DFT results

crystal; symmetry; case; theory; remark; result; experiment
Si3CGe2; Cm; N at the C position (site 2 of 2), on 1 of 6 sublattice sites; r2SCAN meta-GGA; -; "lattice parameter a 13.54 Å; b 3.635 Å; lattice constant c 8.607 Å; average bond length at the dopant site (4 nearest neighbors) 2.074 Å; volumetric strain based on volume per atom -0.017 %"; -
Ge3Si5; Pm; P at the Si position (site 4 of 5), on 1 of 20 sublattice sites; DFT (PBEsol); -; "lattice parameter a 6.745 Å; b 3.904 Å; lattice constant c 6.732 Å; average bond length at the dopant site (4 nearest neighbors) 2.364 Å; volumetric strain based on volume per atom -0.671 %"; -
Bi4S3Te3; Cm; (010) slab, d_slab = 8.4 Å; HSE06 hybrid DFT; -; calculated lowest direct band-gap energy E_dir 1.554 eV; bulk Bi2Te1.5S1.5 (alloy, R-3m): band gap = 0.2 eV (ARPES at 10-80 K)
wurtzite InN; P63mc; (11-20) slab, d_slab = 8.8 Å; DFT (PBEsol); -; "mean nearest-neighbour distance 2.110 Å; slab thickness between the outermost nuclei 7.154 Å; shortest interatomic distance 2.056 Å"; -
ZnMg2Si3N6; Cm; (010) slab, d_slab = 4.6 Å; r2SCAN meta-GGA; -; ionization energy 5.18 eV; -
RuMo; Pm-3m; -; DFT-LDA; doubtful: it includes the strain energy of another functional's geometry; mixing enthalpy (reference states: Mo and Ru, both in space group Im-3m) 33.03 meV/atom; -
SnSi3Ge4; P-43m; -; revPBE; -; volume per atom 24.8 A^3/atom; -
CuNi3Pt2; P2/m; -; DFT-LDA; -; shortest interatomic distance 2.508 Å; -
SnGeN2; Ima2; (010) surface, 11.7 Å film; PET-OMat-S (machine-learned potential); -; surface energy σ 0.96 J/m²; -
Sn; P63/mmc; -; DFT-LDA; -; density of states N(E) averaged over approximately EF ± 0.4 eV 0.097 states/eV per atom; -
BAlP2; R3m; (11-20) surface, 8.8 Å film; DFT (PBEsol); -; ionization energy 5.11 eV; -
Mo2SSe3; Cm; two-dimensional crystal, 2 layers thick; HSE06@PBE; -; calculated lowest direct band-gap energy E_dir 1.650 eV; -
Ti2CN; Pmmn; neutral C vacancy, 32-atom cell; r2SCAN meta-GGA; -; density of states N(E) averaged over approximately EF ± 0.4 eV 0.311 states/eV per atom; -
SnO2; P3221; (0001) surface, 8.5 Å film; DFT (PBE); -; ionization energy 7.52 eV; SnO2 (P42/mnm): ionisation energy = 8.6 eV
In4Tl4ICl3Br4; I4mm; -; MACE-MPA-0 (machine-learned potential); doubtful: the cell and its end members may not have kept one structure; mixing energy relative to TlInClBr and TlInIBr in the P4mm structure 7.728 meV/atom; -
Ti2CSi; Pmm2; neutral missing Si atom, (001) biaxial strain ε = +0.8% (indexed on the ordered crystal's axes), 32 atoms per cell; DFT (PBEsol); -; "average outward relaxation of the first-neighbor shell around the defect 0.044 Å; greatest distance moved by any host atom 0.150 Å"; -
tetragonal PbTiO3; P4mm; neutral Ti vacancy, 30-atom cell; DFT (PBEsol); -; "average outward relaxation of the first-neighbor shell around the defect 0.211 Å; greatest distance moved by any host atom 1.091 Å"; -
MgSiN2; R-3m; -; DFT (PBEsol); -; volume per atom 8.4 A^3/atom; -
W4Al4BiSb3; Imm2; -; DFT (PBE); -; volume per atom 17.8 A^3/atom; -
BaMgF2Cl2; Cm; Se substituting for Cl (site 2 of 4), 1 in 8; HSE06@PBE; -; "calculated largest energy gap near the Fermi level 3.438 eV; calculated HOMO-LUMO energy gap ΔEHL 1.704 eV; total magnetization of the cell 1 μ_B; largest on-site spin moment 0.308 μ_B"; -
Al2AsP; P-4m2; -; GFN1-xTB (tight binding); -; mixing energy relative to AlAs and AlP in the F-43m structure -28.20 meV/atom; -
PtTaS3Se; P3m1; As at the S position (site 2 of 3), on 1 of 12 sublattice sites; PW91; -; density of states N(E) averaged over approximately EF ± 0.4 eV 0.380 states/eV per atom; -
HfTiSi2Te8; -; sheet; DFT (PBE); -; ionization energy 4.63 eV; -
Al2PSb; R3m; Si at the Sb position, on 1 of 7 sublattice sites; DFT (PBE); -; substitution energy E_sub 0.67 eV; -